- half-Heusler titanium cobalt antimonide (F-43m): PBE shear modulus G 76 GPa, Young modulus 193 GPa [measured: Young's modulus 196 GPa (half-Heusler, polycrystal, spark plasma sintered, PEM)]
- Li3TaO4 (P63mc): DD-r2SCANH with spin-orbit coupling calculated band-gap energy 8.93 eV [measured: Li3TaO4 (alloy, Fm-3m): band gap 4.65 eV]